DFT results

According to GW (G0W0@PBE), trigonal GaAl<sub>2</sub>P<sub>3</sub> in P3m1 ((0001)-plane biaxial strain: -2.4%, cell clamped out of plane) has a calculated min. direct gap of 3.414 eV. According to PBE, trigonal Ba<sub>3</sub>SnNb<sub>2</sub>O<sub>9</sub> in P-3m1 has a calculated min. direct gap of 1.185 eV. At the HSE06@PBE level, cubic strontium fluoride in Fm-3m (under biaxial strain of -1.2% in the (110) plane) shows a calculated min. direct gap of 9.226 eV. At the PBE+D3 level, trigonal ordered Ga<sub>0.5</sub>Al<sub>0.5</sub>N in P3m1 ((11-20)-plane biaxial strain: +2%, cell clamped out of plane) shows a calculated min. direct gap of 2.369 eV. At the HSE06 level, ZrTiS4 in P-3m1 (+3% biaxial strain in the (0001) plane) (remark: doubtful: the step to a band edge, which was taken from another method's bands, may not hold here) shows a calculated min. direct gap of 0.924 eV. At the r²SCAN level, tetragonal Ga<sub>4</sub>NP<sub>3</sub> in P-4m2 shows a calculated min. direct gap of 0.906 eV. According to GW (G0W0@PBE), NaSi2N3 in Cmc21 (-1.6% uniaxial strain along [010]) has a calculated min. direct gap of 6.194 eV. According to PBE, tetragonal YBiAl<sub>2</sub>O<sub>6</sub> in I-42m has a calculated min. direct gap of 2.672 eV. In the lab, Cd0.5Zn0.5Se (alloy, F-43m) shows a band gap of 2.1 eV (experimental value quoted from Adachi's 2009 compilation). According to HSE06@PBE, rhombohedral ordered Cd<sub>0.5</sub>Zn<sub>0.5</sub>Se in R3m has a calculated min. direct gap of 1.582 eV. According to PBEsol, a sheet of Ga<sub>3</sub>P<sub>2</sub>N has a calculated min. direct gap of 1.233 eV. At the PBEsol level, MgCdSn2O6 in R3 (-0.5% biaxial strain in the (0001) plane) shows a calculated min. direct gap of 1.851 eV. According to optB88-vdW, rhombohedral GaB<sub>4</sub>N<sub>5</sub> in R3m ((10-10)-plane biaxial strain: +2%, cell clamped out of plane) has a calculated min. direct gap of 2.645 eV. At the PBEsol level, YAl3N4 in Cmmm (+1.5% biaxial strain in the (001) plane) shows a calculated min. direct gap of 1.683 eV. According to HSE06@PBE, rhombohedral Li<sub>8</sub>ZrO<sub>6</sub> in R-3 has a calculated min. direct gap of 7.232 eV. At the HSE06@PBE level, InAlSb2 in Cm (+2% uniaxial strain along [001]) shows a calculated min. direct gap of 1.061 eV. At the PBE level, α-cesium lead iodide shows a calculated min. direct gap of 1.492 eV. At the HSE06@PBE level, tetragonal SnWO<sub>5</sub> in I4mm (under 3 GPa pressure) shows a calculated min. direct gap of 4.239 eV. According to HSE06@PBE, orthorhombic HfSn<sub>3</sub>O<sub>8</sub> in Cmmm has a calculated min. direct gap of 3.707 eV. At the LDA level, MgZnSc4O8 in F-43m (on the lattice of MgZnIn4O8) shows a calculated min. direct gap of 3.216 eV. According to HSE06@PBE, orthorhombic BAlAs<sub>2</sub> in Pmn2<sub>1</sub> has a calculated min. direct gap of 1.173 eV. Experimentally, MgSiN2 (Pna21) has a smallest direct gap of 6.35 eV (film, optical transmittance). According to HSE06, MgSiN2 in P3m1 (+1.5% biaxial strain in the (0001) plane) has a calculated min. direct gap of 2.556 eV. At the PBE0@PBE level, hexagonal barium chloride in P-62m (uniaxial [0001] strain of -3%) shows a calculated min. direct gap of 6.437 eV. According to HSE06@PBE, orthorhombic LiSi<sub>2</sub>N<sub>3</sub> in Cmc2<sub>1</sub> has a calculated min. direct gap of 7.124 eV. According to PBE, Pb2TiSnO6 in Pmm2 (+1% biaxial strain in the (100) plane) has a calculated min. direct gap of 1.962 eV. At the PBE level, orthorhombic AgBiPCl in Pmn2<sub>1</sub> (uniaxial [100] strain of -0.75%) shows a calculated min. direct gap of 0.713 eV. In experiments on WSSe (alloy, P63/mmc), the optical gap is 1.77 eV (1 layer, micro-photoluminescence peak). At the r²SCAN+rVV10+SOC level, WSSe in P-6m2 (at 1.5 GPa) shows a calculated min. direct gap of 1.432 eV. According to GW (G0W0@PBE), trigonal ordered WSe<sub>0.5</sub>Te<sub>1.5</sub> in P3m1 (under 6 GPa pressure) has a calculated min. direct gap of 1.160 eV. At the PBEsol level, a sheet of Hf<sub>3</sub>S<sub>5</sub>Te shows a calculated min. direct gap of 0.320 eV. According to HSE06@PBE, a sheet of ordered GaTe<sub>0.5</sub>Se<sub>0.25</sub>S<sub>0.25</sub> (+1.2% in-plane biaxial strain) has a calculated min. direct gap of 2.321 eV. According to PBEsol, Al4AsSb3 in Cm (at 0.5 GPa) has a calculated min. direct gap of 0.785 eV. At the HSE06 level, tetragonal PbSn<sub>4</sub>S<sub>5</sub> in I4/mmm (at the lattice parameters of PbSn<sub>4</sub>Se<sub>5</sub>) shows a calculated min. direct gap of 0.353 eV. At the r²SCAN+D3(BJ) level, tetragonal LiBeAs in P4/nmm (under biaxial strain of +0.75% in the (110) plane) (remark: doubtful: the cell isn't fully relaxed) shows a calculated min. direct gap of 1.777 eV.